First-principles data

A two-dimensional structure of GeSb₂Te₄ (uniaxially strained by +2% along a shortest lattice vector) was studied in RPBE, where its CBM depth below vacuum equals 3.91 eV.

LaAlO3 in Imma was studied in DFT (PBEsol), where its E_f equals -3.45 eV/atom. Measurements on LaAlO3 (perovskite, R-3c) find a formation enthalpy of -1801.6 kJ/mol (298 K).

Within DFT (PBEsol), Ga in Cmce (remark: without LO-TO splitting) is found to have a highest-frequency Γ mode without LO–TO splitting of 240 cm-1. When it is measured, the highest zone-centre phonon is 246 cm⁻¹ (Raman scattering).

SiO₂ in P6₃22 was studied in MACE-MPA-0 (machine-learned potential), where its volume equals 16.3 Å³ per atom. Experiment gives SiO2 (P3221) a volume of 12.57 Å³/atom (diffraction).